First-principles data

r²SCAN run on H6La2Mn (Fm-3m, cubic) finished: rigidity modulus = 23 GPa, Young's modulus of elasticity = 63 GPa
the RPA on formation and cohesion (on r2SCAN's orbitals) run on GaLa3O6 (Cmc2_1, orthorhombic) finished: random-phase-approximation (RPA) formation energy = -3.30 eV per atom
the RPA on a second structure type (on r2SCAN's orbitals) run on PdGa2 (Fm-3m) finished: RPA relative energy of the rutile structure = 195 meV atom⁻¹, abs(ΔE_RPA) relative to the rutile phase = 195 meV atom⁻¹
r2SCANh run on CuK2P (Cmcm, orthorhombic) finished: calculated electronic band gap = 1.88 eV
r²SCAN run on LaTi2Rh2 (I4/mmm) finished: cell volume per atom = 19.9 Å^3/atom
r²SCAN run on C2GaV4(011) (Cmcm, orthorhombic) finished: E_surf = 2.50 J/m^2
r²SCAN run on CaLiSb(110) (F-43m, cubic) finished: E_surf = 0.55 J/m^2
HSE run on chalcopyrite CaGeN2 finished: calculated electronic band gap = 4.03 eV
r2SCAN+rVV10 run on InS2Sm4(131) (Cmcm, orthorhombic) finished: E_surf = 1.13 J/m^2
r2SCAN+rVV10 run on TlAgHgSe3 (Cm) finished: crystal density = 7.20 g cm⁻³, energy relative to competing phases = 35 meV atom⁻¹, E_coh = 2.61 eV per atom, density of states at the Fermi level = 0.02 per eV per atom
HSE run on Ag2BeS4Si (I-4, tetragonal) finished: calculated direct band gap = 3.52 eV, calculated E_g (with SOC) = 3.37 eV
HSE run on yttrium platinum antimonide (F-43m, cubic) finished: calculated direct band gap = 0.79 eV [observed: band gap = 0.16 eV (high-temperature resistivity)]
r2SCAN+DMFT at 600 K with a fixed double counting run on C2MoY (Pnma, orthorhombic) finished: share of the density of states projected onto magnetic ions at the poorer gap edge in dynamical mean-field theory (0 if there is no gap or a wide band sets it) = 0.00 %
r2SCAN+rVV10 run on AlAsIn2Se3 (Cm, monoclinic) finished: bulk modulus = 36 GPa
HSE06, with r2SCAN's spin-orbit correction run on BiSiTe3 (P-31m, trigonal) finished: calculated absorber band gap in the cell = 0.44 eV [observed: BiSiTe3 (R-3): band gap = 0.25 eV (infrared absorption edge)]
r²SCAN run on In8Na (I4/mmm, tetragonal) finished: magnetic moment per atom = 0.00 Bohr magnetons per atom
r²SCAN run on boron subphosphide (R-3m, rhombohedral) finished: rigidity modulus = 203 GPa, Young's modulus of elasticity = 460 GPa [observed: shear modulus = 205 GPa (polycrystal, derived from nanoindentation modulus and X-ray bulk modulus), Young's modulus = 454 GPa (polycrystal, nanoindentation)]
r2SCAN+rVV10 run on GaLa2Ni (P2_1/m, monoclinic) finished: formation energy from the elements = -0.47 eV per atom
HSE run on ordered Mg0.25Cd0.75S (P-43m, cubic) finished: calculated direct band gap = 2.70 eV, calculated E_g (with SOC) = 2.67 eV
r²SCAN run on Ti5Si2C3 (R-3m) finished: magnetic moment per atom = 0.00 Bohr magnetons per atom
r²SCAN run on B4La2O9 (P-1, triclinic) finished: cell volume per atom = 10.3 Å^3/atom
r²SCAN run on Sn2OF5 (C2/m) finished: bulk modulus = 57 GPa
derived from the RPA on the volume (on r2SCAN's orbitals) run on CuSiY (P6_3/mmc, hexagonal) finished: ρ_RPA = 5.44 g cm⁻³
r2SCAN+DMFT at 600 K with a fixed double counting, paramagnetic run on MnOs (Pm-3m, cubic), double counting: fixed, bands: r2scan, kelvin: 600 finished: DMFT gap in the paramagnetic phase = 0.0 eV, largest single-axis instantaneous local moment from dynamical mean-field theory = 2.94 Bohr magnetons
optB86b-vdW run on Ge3Se4 (P2_1/c, monoclinic) finished: formation energy from the elements = -0.20 eV per atom
a fit to the RPA's screening (on r2SCAN's bands) run on BrCl2Si (C2/m, monoclinic) finished: inverse screening radius = 1.21 Å⁻¹
r²SCAN run on Fe3Sn4 (C2/m, monoclinic) finished: formation energy from the elements = 0.12 eV per atom
r2SCAN+U run on double perovskite La2MnO6Ti finished: formation energy from the elements = -3.39 eV per atom
r²SCAN run on Al2Ca5O14Si3 (P1, triclinic) finished: crystal density = 2.89 g cm⁻³, energy relative to competing phases = 66 meV atom⁻¹, E_coh = 6.23 eV per atom
r2SCANh run on vanadium dioxide(B) (C2/m, monoclinic) finished: formation energy from the elements = -2.70 eV per atom [observed: VO2 (P21/c): formation enthalpy = -172 kcal/mol, or -2.486 eV/atom (298 K)]
r²SCAN run on AsFeTi (P-62m, hexagonal) finished: bulk modulus = 154 GPa
HSE run on O6Sc3Y (Ia-3, cubic) finished: calculated direct band gap = 5.47 eV